With HSE06, we obtain for a (110)-oriented surface of V-Mo-Fe compound V2MoFe [Fm-3m] (d_slab = 8.3 Å) a calculated band gap of 0.00 eV.

Calculations on the Pu-In compound PuIn [P4/mmm] with LDA yield a net magnetic moment of 2.77 μB/atom.

With r²SCAN, we obtain for a neutral S vacancy defect (VS) (site 2 of 2) in Sc5PS4 [Immm] (calculated in a cell of 30 atoms) a density of states within about 0.4 eV of the Fermi level of 0.479 states/eV per atom.

Calculations on a neutral Cd antisite on the Mg site (CdMg) (6-fold site) in ordered Mg1.5Cd0.5SnO4 [Imm2] (calculated in a cell of 28 atoms) with B3PW91 yield a calculated widest gap near the Fermi level of 3.225 eV and a calculated gap between filled and empty levels of 3.225 eV.

With r²SCAN, we obtain for a (11-20)-oriented surface of calcium ruthenium oxide (CaRu2O6) [P-31m] (d_slab = 10.4 Å) a calculated band gap of 0.27 eV.

With r2SCAN-L, we obtain for a neutral V vacancy in Hf2V3Rh [R-3m] (24-atom cell) a density of states within about 0.4 eV of the Fermi level of 1.060 states/eV per atom.

Calculations on RhPt2 [I41/amd] with OFR2 yield a volume of 14.6 Å³/atom.

With PBEsol, we obtain for Mg2Sc2CoPd7Ga4 [Imma] (far pair) a density of states within about 0.4 eV of the Fermi level of 0.514 states/eV per atom, a spin polarisation near the Fermi level of -2.20 %, a net spin moment of the cell of 0.785 μB and a largest spin moment on one atom of 0.366 μB.

With r²SCAN, we obtain for a neutral Sr vacancy defect (VSr) (20-fold site) in Sr-Pd-Zn compound SrPd2Zn [C2/m] (calculated in a cell of 36 atoms) a density of states within about 0.4 eV of the Fermi level of 0.310 states/eV per atom.

With HSE06, we obtain for KGeO6I(11-20) [P312] (d_slab = 5.0 Å) a surface energy of 0.76 J/m2.

With BEEF-vdW, we obtain for PbCdOCl2(010) [P2_1/c] (d_slab = 18.1 Å) an ionization energy of 7.34 eV.

With DD-RSH-CAM, we obtain for a F atom occupying a S lattice site (FS) in K2MoO3S [P-1] (1 out of 4) a calculated gap between filled and empty levels of 4.334 eV, a net spin moment of the cell of 1 μB and a largest spin moment on one atom of 0.437 μB.

With r2SCAN+rVV10, we obtain for the Ru-Ir-Co compound RuIr4Co3 [P4/mmm] a density of states within about 0.2 eV of the Fermi level of 1.058 states/eV per atom, a spin polarisation near the Fermi level of -19.41 % and a largest spin moment on one atom of 2.063 μB.

Calculations on a neutral native As interstitial (As_i) in Sr2Cu4GeAs3 [P-4m2] (calculated in a cell of 30 atoms) with MS-B86bl yield a density of states within about 0.4 eV of the Fermi level of 0.338 states/eV per atom.

With r²SCAN, we obtain for ordered GaP0.5Sb0.5 [Pmc2_1] a shear modulus (Hill average) of 43.39 GPa, a Young's modulus (Hill average) of 107.2 GPa, a Poisson's ratio (Hill average) of 0.235, a Vickers hardness (empirical estimate) of 6.552 GPa, a longitudinal speed of sound in a polycrystal of 5.004 km/s and a transverse speed of sound in a polycrystal of 2.943 km/s.

With PBEsol, we obtain for the (010) surface of Ca3Mg2In3 [Immm] (12.3 Å film) a density of states within about 0.2 eV of the Fermi level of 0.635 states/eV per atom.

Calculations on the La-Y-Al compound LaY4Al5 [P4/mmm] with r²SCAN yield a lattice constant a of 3.646 Å, a lattice constant c of 18.23 Å, a density of 4.314 g/cm³, a mean distance to the nearest neighbour of 3.136 Å and a shortest distance between two atoms of 3.103 Å.

With r²SCAN, we obtain for a Fe atom occupying a Co lattice site (FeCo) in Co-Pt compound Co2Pt7 [Fmmm] (1 out of 6) a lattice constant a of 3.865 Å, a lattice constant b of 11.65 Å, a lattice constant c of 11.64 Å, a mean distance from the doped site to its 12 nearest neighbours of 2.699 Å and a change in volume per atom of 0.266 %.

Calculations on BaSbSe2F [P2_1/c] with TASK yield a calculated widest gap near the Fermi level of 2.059 eV and a calculated gap between filled and empty levels of 2.059 eV.

With optB86b-vdW, we obtain for a (110)-oriented surface of rubidium rhodium hydride (Rb3RhH6) [Fm-3m] (d_slab = 6.1 Å) a calculated smallest direct gap of 1.374 eV.

With r²SCAN, we obtain for neutral O at an interstitial site (O_i) in ordered Mg0.5Cd0.5S0.5Te0.5 [I2_12_12_1] (calculated in a cell of 32 atoms) a largest shift of a host atom of 0.670 Å.

With rev-vdW-DF2, we obtain for a free-standing 2D crystal of niobium tungsten sulfide (NbWS4) [Cm] (2-layer stack) a work function of 6.15 eV.

With r²SCAN, we obtain for a neutral P vacancy defect (VP) (next to 3 Al and 1 Ga) in Ga2Al2NP3 [R3m] (relative to the pure elements, supercell of 32 atoms) a formation energy of 3.76 eV.

Calculations on the Ca-Zn-Ga compound CaZn2Ga3 [P6/mmm] with r²SCAN yield a lattice constant a of 5.582 Å and a lattice constant c of 4.138 Å.

Calculations on tI32-BaGe3 with PBEsol yield a lattice constant a of 7.684 Å and a lattice constant c of 12.73 Å. Experimentally, it has a = 7.826, c = 12.795 Å (293 K, synchrotron powder XRD).

Calculations on Sb substituting for Mo in scheelite-type SrMoO4 [I41/a] (1 in 4) with LDA yield a calculated widest gap near the Fermi level of 3.561 eV and a calculated gap between filled and empty levels of 0.000 eV.

Calculations on a Cs atom occupying a K lattice site (CsK) in KBrF6 [R-3m] (1 out of 8) with HSE06 yield a lattice constant a of 7.782 Å, a lattice constant c of 7.621 Å, a mean distance from the doped site to its 12 nearest neighbours of 3.179 Å and a change in volume per atom of 3.185 %.

Calculations on a (11-20)-oriented surface of rubidium scandium telluride (RbScTe2) [R-3m] (d_slab = 6.4 Å) with PET-OMat-S (machine-learned potential) yield a surface energy of 0.35 J/m2.

Calculations on HfZr2SiC4(11-20) [P3m1] (d_slab = 5.2 Å) with PBEsol (remark: doubtful: the gap is so narrow that the bands may be crossed or inverted) yield a calculated band gap of 0.13 eV.

With AM05, we obtain for a Zn atom occupying a Ge lattice site (ZnGe) (site 1 of 2) in strontium lanthanum ruthenium germanide (SrLaRu2Ge2) [P4mm] (1 out of 8) (remark: doubtful: it includes the strain energy of another functional's geometry) a substitution energy of 1.58 eV.

Calculations on the (100) surface of Ni7Ge2Si [I4/mmm] (7.2 Å film) with HSE06 yield a work function of 4.56 eV.

Calculations on a Cu atom occupying a Co lattice site (CuCo) (next to 6 Fe and 2 Mn) in Mn-Fe-Co compound MnFe5Co6 [C2/m] (1 out of 12) with PBEsol yield a lattice constant a of 6.877 Å, a lattice constant b of 11.93 Å, a lattice constant c of 3.974 Å, a mean distance from the doped site to its 8 nearest neighbours of 2.448 Å and a change in volume per atom of 0.323 %.